PBEsol gives RuPt2Li (space group P4/mmm) a bulk modulus of 139 GPa.

AM05+SOC gives FrBrCl (space group C2/m) a theoretical smallest direct gap of 2.382 eV.

PBEsol predicts that Mg2Ni (space group C2/m) has a density of states within about 0.4 eV of the Fermi level of 0.495 states/eV per atom and a highest zone-centre vibration of the computed cell of 307.1 cm⁻¹.

HSE06 predicts that KHBr2 (space group R-3m) (-2.4% uniaxial strain along [1-100]) has a lattice constant a of 5.114 Å, a lattice constant c of 19.31 Å, a density of 2.235 g/cm³, a mean distance to the nearest neighbour of 2.106 Å, a shortest distance from Br to its first shell of neighbours of 1.694 Å and a longest distance from Br to its first shell of neighbours of 1.694 Å.

r2SCAN predicts that ordered Mg0.5Zn0.5SiN2 (space group I-4) has a mean lattice thermal conductivity at 300 K of 39.87 W/(m K), a lattice thermal conductivity across the c axis at 300 K of 40.78 W/(m K), a lattice thermal conductivity along the c axis at 300 K of 38.06 W/(m K) and a mean lattice thermal conductivity at 300 K with a single isotope of each element of 42.27 W/(m K).

PBEsol gives TlHGeF6 (space group P1) a shear modulus (Hill average) of 4.61 GPa, a Young's modulus (Hill average) of 12.28 GPa, a Poisson's ratio (Hill average) of 0.331, a longitudinal speed of sound in a polycrystal of 1.993 km/s, a transverse speed of sound in a polycrystal of 1.001 km/s and an elastic Debye temperature of 133.4 K.

BEEF-vdW gives InGeTe2 (space group R-3m) (+1.5% biaxial strain in the (0001) plane) (remark: without LO-TO splitting) a top optical phonon of 122 cm-1.

r2SCAN-L gives ScSbSe (space group I4/mmm) a volume of 23.1 Å³/atom.

SevenNet-0 (machine-learned potential) predicts that In5NP4 (space group R3m) (-1.5% uniaxial strain along [0001]) has a lowest optical phonon at the zone centre (negative if imaginary) of 36.66 cm⁻¹.

LDA predicts that CrB-type ZrNi has a volume of 15.6 Å³/atom. When it is measured, the volume is 16.65 Å³/atom (diffraction).

r2SCAN gives rutile MoO2 (space group P42/mnm) (+1.2% shear strain between [110] and [001]) a net moment of 0.67 μB/atom.

r2SCAN gives Zr4MgSn (space group I422) a resistivity times mean free path, ρλ (along c) of 14.90 10⁻¹⁶ Ω m².

LDA predicts that ScZrRuFe (space group F-43m) has a theoretical band gap of 0.00 eV.

LDA predicts that Ag2Ga5Al (space group I4/mmm) has a theoretical band gap of 0.00 eV.

PBEsol gives Fr2K3Cl5 (space group C2/m) a theoretical band gap of 4.48 eV.

SevenNet-l3i5 (machine-learned potential) predicts that CaInFeF6 (space group P312) has an elastic constant C44 of 8.00 GPa, a Poisson's ratio (Hill average) of 0.346, a longitudinal speed of sound in a polycrystal of 3.471 km/s, a transverse speed of sound in a polycrystal of 1.684 km/s and an elastic Debye temperature of 213.4 K.

r2SCAN+D3(BJ) predicts that chalcopyrite CdSnAs2 (space group I-42d) (+1% uniaxial strain along [110]) has an energy relative to the unstrained cell of 0.575 meV/atom and a uniaxial stress, positive in tension of 0.668 GPa.

r2SCAN predicts that MgZrAuPd (space group F-43m) has a lowest optical phonon at the zone centre (negative if imaginary) of 64.14 cm⁻¹.

HSE06 gives ZnSnAs2 (space group R3m) a volume of 25.5 Å³/atom. Experimentally, ZnSnAs2 (I-42d) has a volume of 25.04 Å³/atom (diffraction).

PET-OMat-S (machine-learned potential) predicts that NaAlSnTeSe3 (space group P1) has a transverse speed of sound in a polycrystal of 1.465 km/s and an elastic Debye temperature of 151.8 K.

vdW-DF3-opt2 predicts that ordered Rb0.5Li0.5AgTe (space group P-3m1) has a lowest optical phonon at the zone centre (negative if imaginary) of 19.18 cm⁻¹.

LDA+SOC predicts that Hf4RhPd (space group P4/mmm) has a density of states within about 0.2 eV of the Fermi level of 0.745 states/eV per atom.

WC gives MgTiIrGa (space group F-43m) a volume of 14.8 Å³/atom.

HSE06 predicts that ordered Si0.75Sn0.25 (space group Pm-3m) has a volume of 18.2 Å³/atom.